{"formula": "Pd₂Ge", "sg": "Pnma, no. 62", "xc": "r²SCAN", "average DOS within approximately ±0.4 eV of the Fermi level [states/eV per atom]": 0.209}
{"formula": "SmSbTe", "sg": "P4/nmm, no. 129", "xc": "GGA-PBEsol", "a [Å]": 4.319, "unit-cell edge length c [Å]": 9.108, "crystal density [g cm⁻³]": 7.813, "average nearest-neighbor distance [Å]": 3.108, "shortest Te–X distance (X in the first shell) [Å]": 3.135, "longest Te–X distance (X = first-shell neighbor) [Å]": 3.241}
{"formula": "M'-YTaO₄", "case": "pressurized to 10 GPa", "xc": "GGA-PBE", "harmonic mean of the directional hole effective masses [m_0]": 1.866}
{"formula": "quaternary Heusler CrFeCoGa", "lab value": "saturation moment per atom 0.5175 μB (cubic quaternary Heusler, LiMgPdSn type, 8 K, magnetisation isotherm)", "xc": "r²SCAN", "net spin moment [μB/atom]": 1.84}
{"formula": "VW₂Ge₃Si₃", "sg": "Cm, no. 8", "xc": "r²SCAN+SOC", "remark": "doubtful: it includes the strain energy of another functional's geometry", "E_form [eV per atom]": -0.11}
{"formula": "ZrGeO4", "sg": "Cmmm", "xc": "DFT-LDA", "electron effective mass [m_0]": 0.34}
{"formula": "LiZrNbAg", "sg": "Pmm2, no. 25", "case": "+1% equibiaxial strain in (100)", "xc": "optB88-vdW", "average DOS within approximately ±0.2 eV of the Fermi level [states/eV per atom]": 0.970}
{"formula": "Ge₃Si", "sg": "P4̄m2, no. 115", "case": "[001] axis strained uniaxially by +2%", "xc": "r²SCAN", "lowest zone-centre optic mode frequency (negative when imaginary) [cm⁻¹]": 96.36}
{"formula": "orthorhombic perovskite BaZrS₃", "case": "+3% equibiaxial strain in (100)", "xc": "r²SCAN", "longest Ba–X distance (X = first-shell neighbor) [Å]": 3.447, "ε⊥ (normal to the (100) plane) [%]": -3.439}
{"formula": "simple cubic Bi", "case": "pressurized to 0.5 GPa", "lab value": "Bi (trigonal, R-3m) at ambient pressure: bulk modulus 32.7 GPa (single crystal, 295 K, Reuss value from single-crystal elastic constants)", "xc": "r²SCAN", "B0 [GPa]": 54}
{"formula": "MnPt₂Pd₉", "sg": "P3̄m1, no. 164", "xc": "r²SCAN", "maximum local spin moment [Bohr magnetons]": 4.189}
{"formula": "Zn8S5Se3", "sg": "P3m1", "case": "+1% biaxial strain in the (0001) plane", "xc": "Stillinger-Weber (force field)", "volume [Å^3/atom]": 21.2}
{"formula": "ScZrRu3Ni3", "sg": "P-4m2", "case": "+0.8% uniaxial strain along [110]", "xc": "GGA-PBEsol", "volume [Å^3/atom]": 13.7}
{"formula": "CaGd₂HgO₅", "sg": "I4/mcm, no. 140", "xc": "PBE+U", "net spin moment [μB/atom]": 1.56}
{"formula": "Cd₂SSe", "sg": "P3m1, no. 156", "xc": "PET-MAD-S 1.6 (machine-learned potential)", "volume [Å^3/atom]": 27.0}
{"formula": "Hf₃ZrMo₈", "sg": "R3m, no. 160", "case": "+1.6% equibiaxial strain in (0001)", "xc": "GGA-PBEsol", "volume [Å^3/atom]": 17.9}